Simulation summary

| Formula | Symmetry | Case | Functional | Remark | V/N [Å^3/atom] | experiment |
|---|---|---|---|---|---|---|
| Y2AuAg3 | P4mm | - | HSE12 | - | 21.3 | - |
| Y$_2$FeNiGe$_4$ | Amm2, orthorhombic | - | HSE06 | - | 17.6 | - |
| InAuSb | F-43m | - | r²SCAN | - | 25.3 | - |
| Ti3HfC4 | Cmmm | -2% biaxial strain in the (001) plane | TM | - | 10.4 | - |
| BaCu$_2$O$_2$ | I4$_1$/amd, tetragonal | under biaxial strain of +3% in the (001) plane | CHGNet 0.3.0 (machine-learned potential) | - | 17.4 | unstrained BaCu2O2 (I41/amd): volume = 16.48 Å³/atom (diffraction) |
| LaPt$_4$CuGa$_2$ | C2/m, monoclinic | under biaxial strain of +1.5% in the (001) plane | PBEsol | doubtful: it relaxed to a cell whose proportions differ from the given one's by over 8% | 17.3 | - |
| CuAu-ordered copper indium sulfide | P$\bar{4}$m2, tetragonal | - | r²SCAN | - | 21.2 | CuInS2 (I-42d): volume = 21.04 Å³/atom (diffraction) |
| CuAgSbO$_3$ | Pc, monoclinic | 10 GPa | r²SCAN | - | 12.1 | - |